DFT results

crystal; space group; system; functional; remark; result; lab value
MgTe; Cmc21; Bi substituting for Te, under +1.5% of biaxial strain in the (10-10) plane, 1 in 16; PBEsol; -; "calculated widest gap near the Fermi level 1.407 eV; calculated gap between filled and empty levels 0.240 eV"; undoped MgTe (phase not stated): band gap 3.5 eV (approximate value)
rock salt barium sulfide(110) surface; Fm-3m, #225; 20.2 Å film; PBE; -; electron affinity 2.16 eV; BaS (cubic, Fm-3m): electron affinity 0.84 eV (800 K)
ordered Ga0.5Al0.5N; P3m1, #156; point defect P_{N} (next to 3 Al and 1 Ga), 1 in 18; PBE; -; "calculated widest gap near the Fermi level 2.343 eV; calculated gap between filled and empty levels 2.343 eV"; -
Sr4H4BrCl3; I4mm, #107; -; HSE06@PBE; -; calculated band gap 5.19 eV; -
InBiSnTe4; R3m, #160; -; rev-vdW-DF2; -; "lattice constant a 4.396 Å; lattice constant c 40.97 Å; density 6.924 g/cm³; mean distance to the nearest neighbour 3.059 Å; mean spacing of the layers 13.66 Å"; -
BaS2; C2/c; -; r2SCAN; -; calculated band gap 1.95 eV; BaS2 (C2/c): band gap 2.72 eV (nanostructure, diffuse reflectance)
WHfO4; P21, #4; -; PBEsol; -; "lattice constant a 5.028 Å; lattice constant b 4.998 Å; lattice constant c 5.260 Å; density 10.97 g/cm³; mean distance to the nearest neighbour 2.047 Å; β of the conventional cell 102.4 °"; -
VAlC2(11-20) surface; R3m, #160; 8.1 Å film; PBE; doubtful: it includes the strain energy of another functional's geometry; surface energy 2.01 J/m2; -
wurtzite magnesium oxide; P63mc, #186; -; SevenNet-l3i5 (machine-learned potential); -; volume 12.2 Å³/atom; MgO (Fm-3m): volume 9.35 Å³/atom (300 K, diffraction)
CuAu2Pt3(100) surface; C2/m, #12; 8.5 Å film; PBE; -; work function 5.25 eV; -
IrRu(11-20) surface; R-3m, #166; 8.0 Å film; PBEsol; -; surface energy 3.42 J/m2; -
TaSSe; R3m, #160; nanosheet, 2 layers; PBE+D3(BJ); -; "mean distance to the nearest neighbour 2.512 Å; height between the outermost atoms 9.399 Å; mean spacing of the layers 6.147 Å"; -
Cu2La(11-20) surface; P6/mmm, #191; 8.5 Å film; PBEsol; -; work function 3.51 eV; -
Sn4Se5S3; Cm; sheet, 2 layers; HSE06@PBE; doubtful; ionization potential 6.57 eV; -
MgHgSe2; R3m; (11-20) surface, 6.4 Å film; PBEsol; -; surface energy 0.37 J/m2; -
BaSe2; C2/c; -; PBE; -; volume 34.0 Å³/atom; volume 33.10 Å³/atom (diffraction)
Ga2ScLuO6; P-3m1, #164; -; PBEsol; -; electron effective mass 0.35 m_e; -
SnTi3S8; -; nanosheet; r2SCAN; -; electron affinity 6.37 eV; -
M-type LuTaO4; C2/c; (010) surface, 5.4 Å film; PBE; -; "mean distance to the nearest neighbour 1.919 Å; distance between the film's outermost nuclei 4.662 Å; shortest distance between two atoms 1.875 Å"; -
theophrastite (H2NiO2); -; nanosheet, 2 layers; r2SCAN+rVV10; -; cleavage energy 0.72 J/m2; -
dhcp palladium(10-10) surface; -; 9.5 Å film; MACE-MPA-0 (machine-learned potential); -; surface energy 1.39 J/m2; Pd (fcc, Fm-3m): mean surface energy 2.1 J/m²
cobalt(II) telluride (CoTe); P63/mmc, #194; point defect Fe_{Co}, 25% Fe; PBE; doubtful: the average over energy may be far from the value at the Fermi level itself, and can even change the other way; density of states within about 0.4 eV of the Fermi level 0.896 states/eV per atom; -
rutile (titanium dioxide); -; (110)-oriented surface, 13.0 Å film; SevenNet-l3i5+D3(BJ) (machine-learned potential); -; surface energy 0.77 J/m2; TiO2 (rutile, P42/mnm): mean surface energy 2.2 J/m² (anhydrous surface)
perovskite potassium nickel trifluoride; -; point defect Ba_{K}, 25% Ba; r2SCAN; -; largest spin moment on one atom 1.592 μB; -
PtHfS4; C2/m, #12; -; PET-OMat-S+D3(BJ) (machine-learned potential); -; bulk modulus 47 GPa; -
PbSi2Ge3; Imm2, #44; -; PBEsol; -; density of states within about 0.4 eV of the Fermi level 0.107 states/eV per atom; -
Mo2WTaS8; P-6m2, #187; point defect V_{S}^× (site 4 of 4), 36-atom cell; LDA; doubtful; density of states within about 0.4 eV of the Fermi level 0.214 states/eV per atom; -
GaInPAs; P3m1, #156; point defect Ge_{In}, 1 in 9; PBEsol+D3(BJ); doubtful: it includes the strain energy of another functional's geometry; substitution energy 0.86 eV; -
ordered Sn0.25Ge0.75F2; C2, #5; -; PBE; -; volume 18.9 Å³/atom; -
ordered In2Te2.5S0.5; Cm, #8; point defect H_{i}^×, 30-atom cell, from the pure elements; r2SCAN; doubtful; formation energy 0.53 eV; -
SrCaTi2O6; Fm-3m; -; PBE; -; volume 12.0 Å³/atom; -
epsilon-zirconium dihydride; -; point defect V_{Zr}^×, 24-atom cell, H-rich; LDA; doubtful: it includes the strain energy of another functional's geometry; formation energy 0.97 eV; -